Formula  Symmetry  experimental value  Functional  Static ε_r
KBOF2  P2_1/c, monoclinic  -  r2SCAN+rVV10  5
CaHgO2  R-3m  -  HSE06 hybrid DFT  7
LaB3O6  C2/c  -  r2SCAN meta-GGA  9
Li2BeF4  Cmcm  -  r2SCAN+rVV10  3
Ga3AsO6  Pm  -  r2SCAN+D4  11
LiTe2Cl3  C2/m, monoclinic  -  r2SCAN+D4  28
Na3Sc(BO3)2  P2_1/c, monoclinic  -  r2SCAN meta-GGA  10
smirnite (Bi2O2(TeO3))  -  static permittivity 70 (single crystal, along b, 295 K, AC dielectric measurement)  r2SCAN meta-GGA  32
LiBiS2  Pnma  -  r2SCAN meta-GGA  18
ThNBr  P4/nmm  -  r2SCAN+rVV10  20
PbGe2S3  P2_1/c, monoclinic  -  r2SCAN+rVV10  24
NaDyTi2O6  Pmn2_1, orthorhombic  -  r2SCAN meta-GGA  83
LiNO3  R-3c, rhombohedral  -  r2SCAN meta-GGA  7
FePTe  P2_1/c, monoclinic  -  r2SCAN meta-GGA  29
B1 PbTe  -  static permittivity 428 (298 K)  r2SCAN+rVV10  275
NaSnN  P6_3mc, hexagonal  -  r2SCAN meta-GGA  12